Calculated properties

Experiment gives BN (hexagonal layered, P63/mmc) a smallest direct gap of 6.36 eV (film, 300 K, photocurrent excitation spectroscopy). wurtzite boron nitride was studied in TPSS, where its theoretical minimum vertical band gap equals 8.568 eV.

Li2ZnSiS2Te2 [C2] was studied in HSE, where its theoretical minimum vertical band gap equals 2.711 eV.

Within HSE, GeSi4 [C2/m] is found to have a theoretical minimum vertical band gap of 1.471 eV.

CsHBrI [Pm] was studied in SCAN, where its theoretical minimum vertical band gap equals 4.538 eV.